Simulation summary

Within PBEsol, harmonic, on the crystal relaxed again in that, monoclinic dicopper tin trisulfide (remark: without LO-TO splitting) is found to have a highest-frequency Γ mode without LO–TO splitting of 347 cm⁻¹.

Within r2SCAN meta-GGA, barium copper sulfur fluoride [P4/nmm] is found to have a V/N of 19.0 A^3/atom.

Within rev-vdW-DF2, K3NaSn3Se8 [P4/nbm] is found to have a ΔE_f of -0.78 eV atom⁻¹.

Within HSE06, corrected for spin-orbit coupling, Ba3MgSb2O9 [P63/mmc] is found to have a ΔE_f of -2.33 eV atom⁻¹.

Within PBE0, diamond cubic silicon is found to have a Debye temperature θ_D of 661 K. In experiments on it, the Debye temperature is 647 K (diamond, 0 K).

tantalum pentachloride [C2/m] was studied in LAK, where its V/N equals 26.6 A^3/atom. As measured, TaCl5 (C2/m) has a volume of 26.38 Å³/atom (193 K, diffraction).

Within optB88-vdW, gamma′-trinickel aluminide is found to have a V/N of 11.3 A^3/atom.

zircon (ZrSiO₄) was studied in r2SCAN meta-GGA (remark: of the electrons alone, at long wavelengths), where its birefringence equals 0.0511. Measurements on it find a size of the birefringence of 0.059 (zircon, at 589 nm, high type).